Simulation summary

trigonal lanthanum rhodium phosphide (LaRh2P2) in P3221, point defect P_Rh^{×} (site 2 of 2), 30-atom cell by HSE06 → density of states N(E) averaged over approximately E_F ± 0.4 eV 0.397 states/eV per atom
rhombohedral rubidium beryllium phosphide (Rb4BeP2) in R-3m by PBEsol → elastic stiffness constant C13 7.07 GPa, elastic stiffness constant C33 41.46 GPa, elastic stiffness constant C44 4.70 GPa, isotropic Poisson ratio (VRH) 0.300, speed of sound (longitudinal, polycrystalline) 3.122 km/s, aggregate shear-wave velocity V_S 1.670 km/s
D019 Fe3Ge in P63/mmc, point defect Li_Ge, 1 in 6 by r2SCAN → substitution energy 0.89 eV
ScPt2Si2 in P4/nmm by PET-OMat-S (machine-learned potential) → isotropic shear modulus μ (Hill approximation) 40.61 GPa, polycrystalline Young's modulus (Hill) 112.2 GPa, elastic stiffness constant C11 186.8 GPa, elastic stiffness constant C12 120.4 GPa, elastic stiffness constant C13 150.6 GPa, elastic stiffness constant C33 233.7 GPa
ZnIn8 in I4/mmm, (100) surface, 9.9 Å film by r2SCAN → work function Φ 3.90 eV
(10-10)-oriented rhombohedral intermetallic BaPt3 surface in R-3m, 6.6 Å film by r2SCAN → work function Φ 3.61 eV
(110)-oriented cubic intermetallic HfCoNiGa surface in F-43m, 6.3 Å film by PBEsol+DMFT → maximum dynamically screened moment of a d shell in the paramagnetic state 0.391 μB, largest instantaneous d-electron local moment 1.491 μB, QP mass enhancement 1.471
triclinic hafnium zirconium selenide (HfZrSe6) in P-1 by r2SCAN+rVV10 → calculated band gap 0.57 eV
rhombohedral ferric oxide (Fe2O3) in R-3c, point defect F_O, 16.7% F by PBEsol → density of states N(E) averaged over approximately E_F ± 0.4 eV 0.680 states/eV per atom, spin polarisation in the vicinity of the Fermi level -50.38 %, max. atomic spin moment m_s 3.408 μB
tetragonal intermetallic Ir10NiPd in I4/mmm by r2SCAN → density of states N(E) averaged over approximately E_F ± 0.4 eV 1.055 states/eV per atom, alloy formation enthalpy from the P4/mmm parent compounds Ir5Ni and Ir5Pd 13.48 meV/atom
tetragonal intermetallic LaAuIn5 in P4/mmm, point defect Cd_In (12-fold site), 1 in 20 by SG4 → density of states N(E) averaged over approximately E_F ± 0.4 eV 0.444 states/eV per atom
cubic lithium calcium germanide (Li2CaGe) in Fm-3m by HSE06 → calculated min. direct gap 0.405 eV
Rh5AuIn4 in P4/mmm by r2SCAN → a-axis length 3.203 angstrom, c 15.89 angstrom
tetragonal titanium niobium germanide (Ti2NbGe2) in P4/mbm, (100)-oriented surface, 13.6 Å film by HSEsol → work function Φ 4.18 eV
monoclinic cadmium metagermanate (CdGeO3) in C2/c by HSE06 → calculated min. direct gap 3.471 eV
monoclinic calcium palladium antimonide (Ca2Pd6Sb) in C2/m, (100)-oriented surface, 19.0 Å film by r2SCAN+rVV10 → density of states N(E) averaged over approximately E_F ± 0.2 eV 0.434 states/eV per atom
tetragonal intermetallic NbIrNiZn in I-4m2, point defect Pt_Ni, 1 in 8 by mBEEF (remark: doubtful: the average over energy may be far from the value at the Fermi level itself, and can even change the other way) → density of states N(E) averaged over approximately E_F ± 0.4 eV 0.514 states/eV per atom
PbMn2Br6 in C2/m, sheet, 2 layers by r2SCAN+rVV10 (remark: doubtful) → hole effective mass m_h* harmonically averaged over directions 0.854 m₀
triclinic iron aluminum silicide (Fe3Al2Si3) in P-1, point defect Sn_Si (11-fold site), 8.33% Sn by HSE06 → a-axis length 4.579 angstrom, lattice parameter b 6.287 angstrom, c 7.438 angstrom, average distance from the dopant site to its 11 nearest neighbors 2.613 angstrom, volume change per atom 2.882 %
PdCoO2 delafossite, point defect W_Co, 25% W by PBEsol → density of states N(E) averaged over approximately E_F ± 0.4 eV 0.626 states/eV per atom
tetragonal intermetallic FeIr4Zn in P4/mmm by r2SCAN (remark: not the ground state; doubtful) → compression modulus 255 GPa
monoclinic intermetallic Mg6RhPt in C2/m, point defect Pt_Mg^{×} (4-fold site), 32-atom cell by PBEsol → average outward displacement of the defect's nearest neighbors -0.065 angstrom, largest host-atom relaxation distance 0.141 angstrom
(001)-oriented monoclinic intermetallic Pt3Sn4 surface in C2/m, 5.4 Å film by PET-OMat-S (machine-learned potential) → E_surf 0.65 J/m^2
A15 Ti3Ir in Pm-3n, point defect Co_Ti, 1 in 24 by r2SCAN → a-axis length 4.973 angstrom, average distance from the dopant site to its 14 nearest neighbors 2.850 angstrom, volume change per atom -1.347 %
trigonal InAlB4N6 in P3m1, point defect Ge_B (site 1 of 4), 25% Ge by r2SCAN → a-axis length 2.864 angstrom, c 15.18 angstrom, mean shortest interatomic distance from the doping site 1.703 angstrom, volume change per atom 11.63 %
tetragonal BeCdSi2As4 in I-4, point defect Au_Cd, 1 in 4 by PET-OMAD-S (machine-learned potential) → substitution energy 0.57 eV
Ga2AlP2As in P1, neutral P vacancy (site 4 of 4), 24-atom cell, from the pure elements by PBEsol+D3(BJ) (remark: doubtful: it includes the strain energy of another functional's geometry) → ΔE_f 3.32 eV
tetragonal chromium arsenide (Cr2As) in P4/nmm, (001)-oriented surface, 6.2 Å film by PBEsol+DMFT → maximum dynamically screened moment of a d shell in the paramagnetic state 2.005 μB, largest instantaneous d-electron local moment 2.727 μB
(110)-oriented cubic intermetallic LaYPdCu surface in F-43m, 5.0 Å film by r2SCAN+SOC → work function Φ 2.68 eV
monoclinic Mn2FePtNiPd7 in Cm by PBEsol → calculated band gap 0.00 eV
Cd2HgO3 in Cm, neutral Hg vacancy, 30-atom cell by PBEsol (remark: doubtful: the moment doesn't fit the electron count, so bands are partly filled on this k-mesh) → total magnetic moment per cell 1.481 μB, max. atomic spin moment m_s 0.167 μB
rhombohedral chromium(III) chloride, two-dimensional crystal, 1 layer by mBEEF → calculated band gap 2.73 eV; vs lab value: CrCl3 (2D monolayer of edge-sharing CrCl6 octahedra, R-3): band gap = 2.68 eV (monolayer, film, 4.3 K, scanning tunnelling spectroscopy)